Calculated properties

AM05 predicts that ZrSc$_2$N$_3$ (space group Immm) (-0.5% strain applied along the [010] axis) has a DOS near E$_F$ (about ±0.2 eV) of 0.189 states/eV per atom. DFT (LDA) predicts that AgCaSeI (space group R-3m) (remark: without LO-TO splitting) has a maximum zone-center phonon frequency (no LO-TO splitting) of 244 cm-1. DFT-r2SCAN gives Zn2Sn2P3As (space group C2) a bulk modulus of 71 GPa. rSCAN predicts that Sn$_2$Pb$_3$MgSe$_6$ (space group P3m1) (remark: doubtful: the gap is so narrow that the bands may be inverted) has a directionally averaged hole effective mass (harmonic mean) of 0.130 m₀. r2SCAN+rVV10 predicts that ScCd$_2$NaSe$_3$S (space group Cm) has an effective mass of electrons of 0.32 m₀. DFT-PBEsol gives ZnNaP (space group P-6m2) (remark: doubtful) an average ε$_∞$ of 8.968, an average κ$_L$ at 300 K of 2.583 W/(m·K), a κ$_L$ (⊥ c, 300 K) of 3.231 W/(m·K), a lattice contribution to the c-axis thermal conductivity at 300 K of 1.286 W/(m·K), a mean κ$_{lat}$ of the monoisotopic crystal at T = 300 K of 2.607 W/(m·K) and a mean long-wavelength refractive index of 2.995. r2SCAN-L gives rock-salt CdO (-1.6% strain applied along the [001] axis) a cell volume per atom of 13.3 A^3/atom. In the lab, unstrained CdO (Fm-3m) shows a volume of 12.95 Å³/atom (diffraction). DFT (LDA) gives K2Na2SeTe (space group P4mm) (remark: doubtful) a directionally averaged hole effective mass (harmonic mean) of 0.694 m₀. WC predicts that Ag$_3$Cu$_3$Pt$_2$La$_4$ (space group Fmm2) (remark: doubtful: it includes the strain energy of another functional's geometry) has a ΔH$_{mix}$ relative to La$_2$PtCu$_3$ (Pmm2) and La$_2$PtAg$_3$ (Pmm2) of 20.70 meV atom⁻¹. mBEEF predicts that Al$_2$In$_4$NSb$_3$As$_2$ (space group Pm) (remark: doubtful: it includes the strain energy of another functional's geometry) has a ΔH$_{mix}$ relative to In$_4$Al$_2$NSb$_5$ (Pm) and In$_4$Al$_2$NAs$_5$ (Pm) of 2.095 meV atom⁻¹. DFT-r2SCAN predicts that VTl$_3$Se$_4$ (space group I-43m) (remark: without LO-TO splitting) has a maximum zone-center phonon frequency (no LO-TO splitting) of 374 cm-1. Experimentally, it has a highest zone-centre phonon of 366 cm⁻¹ (at 300 K, by Raman spectroscopy). DFT-r2SCAN gives AlScBa$_2$O$_5$ (space group Imma) an enthalpy of formation of -3.37 eV atom⁻¹. r2SCAN+D4 predicts that AgNa$_4$I$_5$ (space group Immm) has a cell volume per atom of 32.0 A^3/atom. DFT-PBEsol gives BiLu$_2$AsO$_8$ (space group C2) (ε$_{biax}$ = -2.4% in the (001) plane) a total (electronic + ionic) dielectric constant of 18.1. DFT-r2SCAN predicts that spinel Ni$_2$GeO$_4$ (ε$_{biax}$ = -2% in the (001) plane) has a cell volume per atom of 9.7 A^3/atom. SCAN+rVV10 predicts that BaScPd2Ga2 (space group P-3m1) (on the lattice of BaYPd2Ga2) has a DOS near E$_F$ (about ±0.2 eV) of 0.758 states/eV per atom. MACE-MPA-0 (machine-learned potential) predicts that Cd$_3$BaO$_4$ (space group Cmmm) has an enthalpy of formation of -1.37 eV atom⁻¹. HSE06+D3(BJ) predicts that Sn$_2$Al$_2$Si$_2$O$_{11}$ (space group P-1) has a directionally averaged hole effective mass (harmonic mean) of 3.158 m₀ and a highest zone-center phonon frequency of the computed cell of 1020 cm-1. DFT-PBEsol predicts that TaLaCa$_2$Se$_6$ (space group R-3) has an enthalpy of formation of -1.41 eV atom⁻¹. MACE-MPA-0 (machine-learned potential) predicts that InCu$_2$ (space group Cmcm) has an energy relative to the Fd-3m phase of 46.21 meV atom⁻¹. HISS predicts that YIr (space group P63/mmc) (on the lattice of LaIr) has a mean Fermi velocity ⟨v$_F$⟩ of 3.665 10⁵ m/s. DD-RSH-CAM predicts that Mg3Nb2O8 (space group C2/m) has a calculated VBM–CBM gap of 7.78 eV. DFT (LDA) predicts that BeCuGaTe3 (space group Cm) has a calculated VBM–CBM gap of 0.31 eV. SevenNet-0 (machine-learned potential) predicts that Al$_5$GaSbAs$_5$ (space group P3m1) (ε$_{biax}$ = -3% in the (0001) plane) has an E$_{strained}$ − E$_{unstrained}$ of 17.55 meV atom⁻¹ and a mean in-plane stress (negative in compression) of -3.942 GPa.